Simulation summary

In experiments on SnGeS3 (P21/c), the band gap is 2.23 eV. We ran G₀W₀@PBE on SnGeS₃ (#14) (cell and ions relaxed in r2SCAN+rVV10) and found that its calculated lowest direct bandgap is 2.52 eV. As measured, Li2In2GeSe6 (Cc) has a band gap of 2.3 eV (powder). We ran LDA on Li₂In₂GeSe₆ (#9) and found that its calculated lowest direct bandgap is 1.12 eV. In the lab, MnP4 (monoclinic 8-layer (8L), C2/c) shows a band gap of 0.28 eV (single crystal, thermal gap, twice the resistivity activation energy, resistivity vs temperature). When 2-MnP₄ is calculated with B3LYP, the calculated lowest direct bandgap is 2.07 eV. Experiment gives Mg2GeSe4 (Pnma) a band gap of 2.02 eV (orthorhombic, single crystal). We ran r2SCANh on olivine-type Mg₂GeSe₄ and found that its calculated lowest direct bandgap is 2.63 eV.